Calculated properties

As measured, ZnS (F-43m) has a volume of 20.51 Å³/atom (diffraction). sphalerite (zinc sulfide) was studied in DFT-PBEsol, where its volume equals 19 Å³ per atom.